First-principles data

Crystal, Space group, Case, Theory, Remark, Result, measured
SiC, Pmma, -, PET-OMAD-S (machine-learned potential), doubtful: it relaxed to a cell whose proportions differ from the given one's by over 8%, volume 11 Å³ per atom, SiC (R3m): volume = 10.33 Å³/atom (diffraction)
Li4Cl3Br, "R-3m, rhombohedral", at 4 GPa, HSE06 hybrid DFT, -, calculated band gap 6.7 eV, -
CdCl2-type cobalt dichloride, -, +0.8% uniaxial strain along [11-20], vdW-DF-C09, -, lowest optical phonon at the zone centre (negative if imaginary) 164.9 cm⁻¹, -
MgZnTe2, "P3m1, trigonal", +0.8% biaxial strain in the (0001) plane, CHGNet 0.3.0 (machine-learned potential), -, volume 32 Å³ per atom, -
w-boron nitride, "P63mc, hexagonal", "+3% uniaxial strain along [11-20], other dimensions held", DFT (PBEsol), -, "energy relative to the unstrained cell 14.46 meV/atom; uniaxial stress, positive in tension 25.93 GPa", -
Mo2GeC, "P3m1, trigonal", -, PBE+SOC, -, calculated band gap 0.0 eV, -
Cd2TeSe, Cm, -1.5% uniaxial strain along [010], DFT (PBE), -, electron effective mass 0.05 electron masses, -
stannic sulfide, "I-42d, tetragonal", -, GW (G0W0 from PBE), -, calculated smallest direct gap 2.612 eV, "SnS2 (CdI2 type (C6), P-3m1): smallest direct gap = 2.88 eV (direct transition, optical absorption)"
Al2AsSb, "R3m, rhombohedral", -, DFT (PBE), -, bulk modulus 56 GPa, -
K3CoGe2O7, "C2/c, monoclinic", -, PBE+U, -, largest spin moment on one atom 3.020 μB, -
AlN, P63/mmc, at 1.5 GPa, r²SCAN+rVV10, -, electron effective mass 0.29 electron masses, -
FeCo2Pd, "P4/mmm, tetragonal", -, EAM (force field), -, bulk modulus 166 GPa, -
HfTaTi2Si4, Pmmm, -, r2SCAN meta-GGA, -, lattice constant a 3.644 Å; lattice constant b 4.499 Å; lattice constant c 7.570 Å; density 7.593 g/cm³; mean distance to the nearest neighbour 2.614 Å, -
lithium metatitanate, "C2/c, monoclinic", -, HSE06 hybrid DFT, -, calculated band gap 3.9 eV, -
NiGa2O4, R3m, -, DFT (PBE), -, volume 11 Å³ per atom, -
HgZn3S2Te2, "P3m1, trigonal", "-3% biaxial strain in the (0001) plane, other dimensions held", Stillinger-Weber (force field), -, "energy relative to the unstrained cell 35.07 meV/atom; mean in-plane stress, positive in tension -8.318 GPa", -
GeSi7, Pmm2, +1.5% shear strain between [100] and [010], PET-OMAD-S (machine-learned potential), without LO-TO splitting, highest zone-center phonon 498 cm⁻¹, -
Hf2NbO6, "P-3m1, trigonal", -, SCAN, -, density of states within about 0.2 eV of the Fermi level 0.681 states/eV per atom, -
FeRhGe, "P-62m, hexagonal", -, WC, -, density of states within about 0.2 eV of the Fermi level 0.692 states/eV per atom; spin polarisation near the Fermi level -65.14 %; largest spin moment on one atom 2.830 μB, -
FeGa4, "Im-3m, cubic", -, r2SCAN meta-GGA, doubtful, density of states within about 0.4 eV of the Fermi level 0.704 states/eV per atom, -
InGaSe2, "P-6m2, hexagonal", -, r²SCAN+D3(BJ), -, volume 27 Å³ per atom, -
Al3InAs4, "P-43m, cubic", +0.5% uniaxial strain along [110], MACE-MPA-0+D3(BJ) (machine-learned potential), -, "energy relative to the unstrained cell 0.156 meV/atom; uniaxial stress, positive in tension 0.417 GPa", -
Ga3Al2P4As, "Cm, monoclinic", "+3% uniaxial strain along [001], other dimensions held", GLLB-SC, doubtful, electron effective mass 0.38 electron masses, -
Y2CuO4, I4/mmm, at 4 GPa, PW91, doubtful, density of states within about 0.2 eV of the Fermi level 0.096 states/eV per atom, -
SnSi5C3Ge3, "P3m1, trigonal", -, GFN1-xTB (tight binding), -, density of states within about 0.4 eV of the Fermi level 0.113 states/eV per atom; shear modulus (Hill average) 41.50 GPa; Young's modulus (Hill average) 109.6 GPa; elastic constant C11 161.1 GPa; elastic constant C12 59.12 GPa; elastic constant C13 67.85 GPa, -
PbIrPAs, "P3m1, trigonal", +2% biaxial strain in the (0001) plane, DFT-LDA, -, density of states within about 0.2 eV of the Fermi level 0.441 states/eV per atom; mean Fermi velocity 6.049 10⁵ m/s, -
Ga2AsSb, "P-4m2, tetragonal", on the lattice of In2AsSb, r²SCAN+D3(BJ), -, elastic constant C44 29.89 GPa; Poisson's ratio (Hill average) 0.031; longitudinal speed of sound in a polycrystal 3.580 km/s; transverse speed of sound in a polycrystal 2.491 km/s; elastic Debye temperature 255.7 K, -
InGaPAs, "Pm, monoclinic", +1.2% biaxial strain in the (100) plane, DFT-LDA, -, "energy relative to the unstrained cell 2.096 meV/atom; mean in-plane stress, positive in tension 1.223 GPa", -
HfNi2Si2, "I4/mmm, tetragonal", +1% biaxial strain in the (001) plane, r2SCAN meta-GGA, -, "density of states within about 0.2 eV of the Fermi level 0.469 states/eV per atom; energy relative to the unstrained cell 1.804 meV/atom; mean in-plane stress, positive in tension 2.193 GPa", -
CdZnS2, "P63mc, hexagonal", "+2% biaxial strain in the (10-10) plane, other dimensions held", PBE0@PBE, -, calculated band gap 3.0 eV, -
InGa4P5, "R3m, rhombohedral", -, GFN1-xTB (tight binding), -, volume 23 Å³ per atom, -
Sn4Ge7Si, "P3m1, trigonal", -, r2SCAN meta-GGA, -, formation energy 0.1 eV per atom, -